| Compound | Space group | Case | Theory | Volume [Å³ per atom] | lab value |
|---|---|---|---|---|---|
| c-boron phosphide | - | +2% uniaxial strain along [110] | GFN1-xTB (tight binding) | 12.1 | unstrained BP (F-43m): volume = 11.77 Å³/atom (diffraction) |
| hexagonal ScSnN | P$\bar{6}$m2, no. 187 | - | HSE12s | 17.4 | - |
| hexagonal CaRh$_{3}$Ga$_{2}$ | P6/mmm, no. 191 | - | HISS+SOC | 17.0 | - |
| trigonal Mg$_{2}$HgZnS$_{4}$ | P3m1, no. 156 | at 2 GPa | WC | 21.8 | - |
| Hf2Ir6C | Fm-3m | - | MACE-MPA-0 (machine-learned potential) | 14.4 | - |
| orthorhombic TaMoIrPt | Pmmm, no. 47 | - | r²SCAN+SOC | 15.4 | - |
| triclinic HgGaBr$_{4}$ | P$\bar{1}$, no. 2 | - | r²SCAN+D3(BJ)+SOC | 31.3 | - |
| Sn3SiO8 | Cmmm | - | PET-OMAD-S (machine-learned potential) | 11.0 | - |
| orthorhombic Mg$_{3}$WAs$_{3}$ | Cmcm, no. 63 | - | HSE12s | 19.8 | - |
| orthorhombic IrAsTe | Pmn2$_{1}$, no. 31 | +1% biaxial strain in the (100) plane | rSCAN | 21.0 | - |
| RbK2I3 (rubidium potassium iodide) | P-3m1, #164 | - | DFT (PBEsol) | 44.9 | - |
| HgSc2Se4 (mercury scandium selenide) | P-42m, #111 | - | DFT (r2SCAN) | 29.7 | - |
| orthorhombic TiS$_{2}$ (titanium(IV) sulfide) | Pca2$_{1}$, no. 29 | - | DFT (r2SCAN) | 17.4 | TiS2 (C2/m): volume = 39.12 Å³/atom (diffraction) |
| monoclinic gallia | - | +1.5% biaxial strain in the (010) plane | DFT (r2SCAN) | 10.8 | unstrained Ga2O3 (C2/m): volume = 10.44 Å³/atom (273 K, diffraction) |
| LaPtCu2 | R3m | - | WC | 18.8 | - |
| tetragonal HfMnAu$_{4}$ | P4/mmm, no. 123 | at 4 GPa | HSE12s | 17.5 | - |